formula, space group, case, theory, remark, result, observed
tetragonal Bi₂O₂Se, "I4/mmm, no. 139", -, LDA, -, ΔHf -1.17 eV/atom, "formation enthalpy -438 kJ/mol (give or take 0.035, at 298 K, from decomposition pressures)"
orthorhombic BeAl₂O₄, "Pnma, no. 62", -, AM05, -, aggregate shear modulus 152 GPa; polycrystalline Young's modulus E 371 GPa; isotropic Poisson's ratio 0.221; elastic tensor component C11 415 GPa; elastic tensor component C12 119 GPa; elastic tensor component C13 105 GPa, "shear modulus 158.58 GPa (olivine, 298 K, Hill average from single-crystal constants, ultrasonic pulse), Young's modulus 470 GPa (chrysoberyl, single crystal, approximate value), Poisson's ratio 0.3"
natrotantite (Na₂Ta₄O₁₁), -, -, r²SCAN+D4, -, cell volume per atom 12.0 Å^3/atom, volume 11.99 Å³/atom (diffraction)
cubic HoIr, "Pm3̄m, no. 221", -, r²SCAN+D3, -, a-axis lattice constant 3.370 Å, a = 3.383 Å (diffraction)
cubic UAl₃, "Pm3̄m, no. 221", -, PBEsol, -, a-axis lattice constant 4.223 Å, a = 4.287 Å (cubic)
rock-salt CdO, -, -, revTPSS, -, cell volume per atom 13.1 Å^3/atom, volume 12.94 Å³/atom (diffraction)
tetragonal SnF₄, "I4/mmm, no. 139", on the r2SCAN+rVV10 structure, RPA, -, atomisation energy per atom 3.77 eV/atom, cohesive energy 3.69 eV per atom (heats of formation)
tetragonal CsO₂, -, -, B3LYP, -, cell volume per atom 25.5 Å^3/atom, volume 24.55 Å³/atom (diffraction)
hexagonal Mn₃Sn, "P6₃/mmc, no. 194", -, SCAN, -, cell volume per atom 15.9 Å^3/atom, volume 15.77 Å³/atom (diffraction)
NaNO2, Imm2, -, HSE06, the highest polar mode's, ωTO(Γ) 1428 cm-1, -
B2 TiNi, "Pm3̄m, no. 221", -, HSE06, -, bulk modulus 154 GPa, bulk modulus 140 GPa (B2)
spinel MnFe2O4, Fd-3m, -, PBE+D3, D3 may have made this false, cell volume per atom 10.6 Å^3/atom, volume 10.96 Å³/atom (diffraction)
cubic ScF₃, -, -, PBEsol, -, a-axis lattice constant 4.021 Å, "a = 4.013 Å (300 K, diffraction)"
tetragonal BaMn₂P₂, "I4/mmm, no. 139", -, revPBE+D3, -, bulk modulus 94 GPa, -
orthorhombic SrSn₂Se₄, "Fdd2, no. 43", -, r²SCAN+D4, it relaxed far from the starting structure, theoretical Eg^dir 1.58 eV, -
PbB4O7, Pmn21, -, B3LYP, -, cell volume per atom 8.8 Å^3/atom, "volume 8.58 Å³/atom (293 K, diffraction)"